DFT results

compound & symmetry & method & remark & result & lab value \\
\hline
FeCaF$_6$ & P-1 & r²SCAN+U & - & computed minimum direct band gap 0.77 eV & - \\
SnCrRb$_2$Cl$_6$ & C2/m & HSE06 & - & computed minimum direct band gap 2.39 eV; computed band-gap energy (incl. SOC) 2.29 eV & - \\
AlInCaF$_6$ & P312 & r²SCAN & - & computed minimum direct band gap 4.53 eV & - \\
CaRa$_3$F$_8$ & I4/mmm & HSE06 & - & computed minimum direct band gap 7.92 eV; computed band-gap energy (incl. SOC) 7.55 eV; computed lowest direct energy gap with spin–orbit effects 7.66 eV & - \\
Ba$_2$GeSe$_2$S$_2$ & P2$_1$/m & HSE06 & - & computed minimum direct band gap 2.87 eV; computed band-gap energy (incl. SOC) 2.83 eV & - \\
Cu$_3$LuS$_3$ & R-3 & r²SCAN & - & computed minimum direct band gap 1.70 eV & Cu3LuS3 (trigonal, P-3): band gap 1.5 eV (thermal gap from conductivity) \\
NiCuNa$_2$F$_7$ & Imma & r²SCAN+U & - & computed minimum direct band gap 0.88 eV & - \\
Ba$_7$IrB$_6$O$_{18}$ & R-3 & HSE06 & - & computed minimum direct band gap 1.87 eV & - \\
Bi2O2(SeO4) & Ccce & GW (G0W0@r²SCAN) & - & computed minimum direct band gap 4.03 eV; quasiparticle renormalization factor Z at the VBM 0.77; quasiparticle renormalization factor Z at the CBM 0.83; computed band-gap energy (incl. SOC) 3.46 eV; computed lowest direct energy gap with spin–orbit effects 3.54 eV & - \\
Ce2HTe2F & P-6m2 & HSE06 & - & computed minimum direct band gap 2.28 eV & - \\
RbKRuF6 & P312 & r²SCAN & - & computed minimum direct band gap 0.69 eV & - \\
CuPtCl6 & C2/m & HSE06 & - & computed minimum direct band gap 1.64 eV; computed band-gap energy (incl. SOC) 1.65 eV & - \\
SnRhCa$_2$O$_6$ & P2$_1$/c & HSE06 & - & computed minimum direct band gap 1.77 eV & - \\
YHO & R-3m & HSE06 & - & computed minimum direct band gap 4.94 eV; computed band-gap energy (incl. SOC) 4.07 eV & YHO (fcc): optical gap 3.6 eV (film, direct allowed transitions, approximate value) \\
CuBiO$_3$ & Pnma & GW (G0W0@r²SCAN) & - & computed minimum direct band gap 1.44 eV; quasiparticle renormalization factor Z at the VBM 0.68; quasiparticle renormalization factor Z at the CBM 0.67; computed band-gap energy (incl. SOC) 1.45 eV; computed lowest direct energy gap with spin–orbit effects 1.45 eV & - \\
W$_2$NaCs$_3$O$_8$ & P-3m1 & r²SCAN & - & computed minimum direct band gap 5.76 eV; computed band-gap energy (incl. SOC) 5.70 eV & - \\
Fe$_2$Rb$_3$Cl$_8$ & C2/m & HSE06 & - & computed minimum direct band gap 0.10 eV & - \\
NaTlSnF6 & P312 & HSE06 & - & computed minimum direct band gap 5.70 eV; computed band-gap energy (incl. SOC) 5.43 eV; computed lowest direct energy gap with spin–orbit effects 5.62 eV & - \\
Mo$_3$Na$_2$Te$_3$O$_{16}$ & C2 & HSE06 & - & computed minimum direct band gap 3.80 eV; computed band-gap energy (incl. SOC) 3.68 eV; computed lowest direct energy gap with spin–orbit effects 3.79 eV & band gap 2.95 eV \\
NpGa$_2$InCl$_6$ & R3 & HSE06 & - & computed minimum direct band gap 3.41 eV & - \\
Nd$_2$O$_5$C & Cmcm & r²SCAN & 4f levels left out & computed minimum direct band gap 4.42 eV & - \\
Na2SrBr2Cl2 & C2/m & HSE06 & - & computed minimum direct band gap 5.38 eV; computed band-gap energy (incl. SOC) 5.29 eV & - \\
CsEuBrCl2 & P4/mbm & r²SCAN+rVV10 & - & computed minimum direct band gap 1.16 eV & - \\
V(C$_4$O$_4$)(OH)·3H$_2$O & P-1 & HSE06 & - & computed minimum direct band gap 3.04 eV & - \\
V$_2$MgO$_2$F$_6$ & P1 & HSE06 & - & computed minimum direct band gap 3.13 eV & - \\
CoP$_4$O$_{11}$ & P2$_1$/c & HSE06 & - & computed minimum direct band gap 5.01 eV & - \\
Mg3H5F & P2/m & HSE06 & - & computed minimum direct band gap 5.91 eV; computed band-gap energy (incl. SOC) 5.15 eV & - \\
ZnSr$_2$P$_2$ & Ibam & r²SCAN+rVV10 & - & computed minimum direct band gap 1.28 eV & - \\
CuNaI$_2$Br$_6$ & P-1 & HSE06 & - & computed minimum direct band gap 0.57 eV; computed band-gap energy (incl. SOC) 0.36 eV; computed lowest direct energy gap with spin–orbit effects 0.52 eV & - \\
Cs$_2$W$_3$O$_{12}$Te & P6$_3$ & r²SCAN & - & computed minimum direct band gap 3.20 eV; computed band-gap energy (incl. SOC) 2.98 eV & - \\
Li2PmNpO6 & R-3 & HSE06 & 4f levels left out & computed minimum direct band gap 3.18 eV; computed band-gap energy (incl. SOC) 2.83 eV; computed lowest direct energy gap with spin–orbit effects 2.85 eV & - \\
MoKCl$_6$ & Cm & r²SCAN+U+rVV10 & - & computed minimum direct band gap 0.98 eV & - \\